1. Ti₂Cl₃I₃ in Pm, no. 6, uniaxially strained by +2.25% along [010], zero transverse strain: vdW-DF-cx (remark: doubtful: the gap is so narrow that the bands may be crossed or inverted) calculated smallest valence-to-conduction band gap at the same k-point 0.105 eV
2. GeSi9 in I-4m2, +1.6% uniaxial strain along [100]: Tersoff (force field) strain energy 2.266 meV per atom, applied uniaxial stress (σ > 0 for tension) 2.251 GPa
3. NiSi in Pnma, on the lattice of TiSi: GGA-PBEsol average nearest-neighbor distance ⟨d_NN⟩ 2.292 Å, ⟨d⟩ from the Ni site to its 7 NNs 2.595 Å
4. GeSi₃ in P3m1, no. 156, at 2 gigapascals: SevenNet-l3i5 (machine-learned potential) softest optical mode frequency at q = 0 (negative if unstable) 105.0 cm⁻¹
5. Cd₂MgZnTe₄ in P222₁, no. 17: PBE+D3(BJ) calculated E_g 1.25 eV
6. Fe₃PtNi₈ in Pmmm, no. 47, biaxially strained by +3% in the (001) plane: EAM (force field) strain energy 6.603 meV per atom, average in-plane stress (σ_xx + σ_yy)/2 (tensile > 0) 2.551 GPa
7. SnSiS₂Se₂, atomically thin sheet, both in-plane lattice constants changed by +1.2%: PBEsol+D3(BJ) (remark: doubtful) CBM depth below vacuum 5.50 eV
8. Ti₅Al₂C₃ MAX phase: optB88-vdW N(E) within ~0.2 eV of E_F 0.336 states/eV per atom
9. face-centered cubic Li: r2SCAN meta-GGA N(E) within ~0.4 eV of E_F 0.437 states/eV per atom
10. LaYAl₂O₆ in I4̄2m, no. 121, biaxially strained by +1.5% in the (001) plane: SevenNet-0 (machine-learned potential) atomic volume 10.9 Å^3/atom
11. alpha-SnO, biaxially strained by +2% in the (001) plane: vdW-DF calculated E_g 1.22 eV [lab value: unstrained SnO (P4/nmm): band gap = 0.7 eV]
12. Hf₂ZrS₆ in C2/m, no. 12, biaxially strained by -1.5% in the (001) plane: PBE+D3(BJ) strain energy 3.164 meV per atom, average in-plane stress (σ_xx + σ_yy)/2 (tensile > 0) -1.609 GPa
13. Tl₂CoGaF₇ in Imma, no. 74: PBE+U maximum atom-resolved spin moment 2.810 μ_B
14. NbVNi₆ in C2/m, no. 12, -1% strain applied along the [001] axis: GGA-PBEsol lattice parameter a 8.076 Å, lattice parameter b 3.553 Å, lattice parameter c 6.995 Å, ρ_calc 9.100 g/cm^3, average nearest-neighbor distance ⟨d_NN⟩ 2.466 Å, minimum first-shell distance around Nb 2.540 Å
15. LaScS₃ in Pnma, no. 62: GGA-PBEsol electron band mass 0.85 mₑ
16. BaCaCd4Sb4 in P2/m: GGA-PBEsol N(E) within ~0.2 eV of E_F 0.033 states/eV per atom
17. HfNiGe₂ in Pmn2₁, no. 31, +2.4% strain applied along the [001] axis: GGA-PBEsol longest Hf bond length in the first coordination shell 3.096 Å, mean lateral strain ε_lat -0.577 %
18. SiO₂ in Pna2₁, no. 33: GGA-PBE lattice parameter a 5.133 Å, lattice parameter b 7.111 Å, lattice parameter c 5.083 Å, ρ_calc 2.151 g/cm^3, average nearest-neighbor distance ⟨d_NN⟩ 1.626 Å, minimum first-shell distance around Si 1.626 Å [lab value: SiO2 (hexagonal): density = 2650 kg/m³ (298 K)]
19. Bi₂Se in P3̄m1, no. 164, biaxially strained by +2% in the (101̄0) plane: r2SCAN meta-GGA (remark: doubtful) N(E) within ~0.4 eV of E_F 0.440 states/eV per atom, strain energy 4.154 meV per atom
20. NaZnVO₄ in Cmcm, no. 63: GGA-PBEsol (remark: doubtful) orientationally averaged effective hole mass (harmonic average) 2.907 mₑ
21. TiTaRu₂ in Fm3̄m, no. 225: GGA-PBEsol (remark: doubtful) N(E) within ~0.2 eV of E_F 0.801 states/eV per atom
22. In2BN3 in P63mc: HSE06@PBE calculated smallest valence-to-conduction band gap at the same k-point 1.332 eV
23. Ta₄AlTe₄Se₄ in F4̄3m, no. 216: PET-MAD-S 1.6 (machine-learned potential) softest optical mode frequency at q = 0 (negative if unstable) 45.83 cm⁻¹
24. Cu₂CdPb in Fm3̄m, no. 225: GGA-PBEsol softest optical mode frequency at q = 0 (negative if unstable) 66.68 cm⁻¹
25. anatase HfO₂ in I4₁/amd, no. 141: r2SCAN meta-GGA (remark: without LO-TO splitting) top zone-centre optical mode 666 cm⁻¹ [lab value: HfO2 (P21/c): highest zone-centre phonon = 773 cm⁻¹ (Raman scattering)]
26. Ca₅ZnO₆ in P6̄m2, no. 187, biaxially strained by +3% in the (0001) plane: r2SCAN meta-GGA orientationally averaged effective hole mass (harmonic average) 3.136 mₑ, strain energy 14.22 meV per atom, average in-plane stress (σ_xx + σ_yy)/2 (tensile > 0) 4.709 GPa
27. Ga₃AlP₄ in P3m1, no. 156, +1% strain applied along the [0001] axis: HSE06@PBE calculated smallest valence-to-conduction band gap at the same k-point 2.401 eV
28. InBN2 in R3m: HSE06 hybrid DFT calculated smallest valence-to-conduction band gap at the same k-point 1.909 eV
29. HgPbSe₂ in P4mm, no. 99, at 2 gigapascals: DFT-LDA (remark: doubtful) N(E) within ~0.2 eV of E_F 0.347 states/eV per atom, ⟨v_F⟩ 6.533 10⁵ m/s
30. La₂LuAl₃O₉ in Cmmm, no. 65: LAK (remark: doubtful: it includes the strain energy of another functional's geometry) formation energy per atom -3.59 eV/atom
31. Sb6Se2Te7 in C2/m: r2SCAN+D3(BJ) lattice parameter a 7.305 Å, lattice parameter b 12.68 Å, lattice parameter c 10.48 Å, ρ_calc 6.249 g/cm^3, average nearest-neighbor distance ⟨d_NN⟩ 2.918 Å, conventional unit cell angle β 102.7 deg
32. Sc2AlGaP4 in P4/mmm: GGA-PBE ρ_calc 3.538 g/cm^3, average nearest-neighbor distance ⟨d_NN⟩ 2.586 Å, lattice parameter a 3.672 Å, lattice parameter c 10.81 Å, ⟨d⟩ from the P site to its 6 NNs 2.632 Å